Computed values

HSE06 gives a (010) slab of SnGeSeTe (space group R3m, No. 160) (8.4 Å slab) an ionization energy of 4.86 eV. LDA predicts that a (11-20) slab of InGaMgO4 (space group R3m, No. 160) (5.0 Å slab) has an ionization energy of 6.09 eV. PBE+D3(BJ) predicts that a freestanding sheet of HfSSe (space group Cm, No. 8) (number of layers: 2) has an ionization energy of 5.70 eV. revTPSS gives a (10-10) slab of Sc2GaN3 (space group P-3m1, No. 164) (5.5 Å slab) an ionization energy of 5.26 eV. PBEsol predicts that a film with its surfaces parallel to the (110) planes of ScInN2 (parent-cubic {100} orientation, with a thickness of about 9 Å) has an ionization energy of 3.89 eV. HSE06 predicts that the (11-20) surface of BAlP2 (space group R3m) (5.3 Å film) has an ionization energy of 4.81 eV. PBEsol gives a (010) slab of Al3NPSb (space group Cm, No. 8) (3.6 Å slab) an ionization energy of 5.59 eV. r2SCAN gives a (110) slab of hafnium zirconate (space group I4_1/a, No. 88) (7.1 Å slab) an ionization energy of 5.95 eV. LDA gives a sheet of BP (space group P-6m2) (3 layers) an ionization energy of 5.48 eV. PBEsol gives a freestanding sheet of Bi6Sb2Se11S an ionization energy of 5.73 eV. LDA predicts that a (001) slab of karrooite (magnesium dititanate) (space group Cmcm, No. 63) (10.1 Å slab) has an ionization energy of 6.49 eV. PBEsol predicts that a (010) slab of Si2As2O (space group Cmc2_1, No. 36) (6.3 Å slab) has an ionization energy of 5.12 eV. rev-vdW-DF2 predicts that a freestanding sheet of Ge2SSe (space group Pmc2_1, No. 26) (1 layer thick) has an ionization energy of 4.79 eV. Experiment gives Ge2SSe (alloy, Pnma) an ionisation energy of 5.6 eV (XPS). HSEsol predicts that a sheet of ScHO2 (space group Cmc21) (1 layer) has an ionization energy of 6.27 eV. HSE06@PBE predicts that a (100) slab of tetragonal hafnium(IV) oxide (3.6 Å slab) has an ionization energy of 7.30 eV. HSE06 predicts that a freestanding sheet of Cd2AsI (space group P3m1, No. 156) (number of layers: 2) (remark: doubtful) has an ionization energy of 4.24 eV. r2SCAN predicts that a (100) slab of BaZnPF (space group P4/nmm, No. 129) (6.3 Å slab) has an ionization energy of 3.85 eV. TPSS predicts that a sheet of Sb4SSe5 has an ionization energy of 5.36 eV. PBE0@PBE gives a freestanding sheet of Hf2SSe3 (space group Pm, No. 6) (number of layers: 2) an ionization energy of 6.46 eV. PBEsol predicts that the (10-10) surface of wurtzite SnC (space group P63mc) (6.1 Å film, hydrogen-capped) has an ionization energy of 4.61 eV. r2SCAN+D4 predicts that the (11-20) surface of wurtzite AlN (space group P63mc) (7.8 Å film) has an ionization energy of 5.82 eV. When AlN (P63mc) is measured, the ionisation energy is 9.5 eV (air-exposed epitaxial film, unchanged after sputter and anneal, synchrotron ARUPS). r2SCAN gives a (110) slab of 3C-carborundum (d_slab = 20.1 Å, hydrogen termination) an ionization energy of 5.26 eV. r2SCAN predicts that a (11-20) slab of Li4CdP2 (space group R-3m, No. 166) (6.6 Å slab) has an ionization energy of 4.35 eV. WC predicts that a (10-10) slab of 2H-zinc monosulfide (16.7 Å slab) has an ionization energy of 6.09 eV. In the lab, ZnS (phase not stated) shows an ionisation energy of 7.5 eV. LDA predicts that a (110) film of SnPbS2 (about 12 Å thick ({100} on the underlying cubic axes), with Mg for the outermost Pb) has an ionization energy of 4.53 eV. PBEsol gives a sheet of ScSbSTe2 (space group R3m) (1 layer) (remark: doubtful) an ionization energy of 4.11 eV. LDA predicts that a freestanding sheet of thallium monoiodide (space group Cmcm, No. 63) (1 layer thick) has an ionization energy of 5.16 eV. Experimentally, TlI (Cmcm) has an ionisation energy of 5.6 eV (photoelectric emission). PBE gives a (010) slab of YSc2N3 (space group Immm, No. 71) (6.9 Å slab) an ionization energy of 3.30 eV. HSE06@PBE predicts that a (010) slab of Mg2ZnSi3N6 (space group Cm, No. 8) (4.6 Å slab) has an ionization energy of 5.96 eV. PBEsol gives a (100) slab of In3P2Sb (space group I-4m2, No. 119) (6.5 Å slab) an ionization energy of 4.70 eV. revTPSS gives a (110) slab of CsKSe (space group F-43m, No. 216) (8.5 Å slab) an ionization energy of 3.36 eV. HSE06@PBE predicts that a (11-20) slab of wurtzite gallium monoarsenide (space group P6_3mc, No. 186) (10.0 Å slab) has an ionization energy of 5.45 eV. As measured, GaAs (F-43m) has an ionisation energy of 5.4 eV.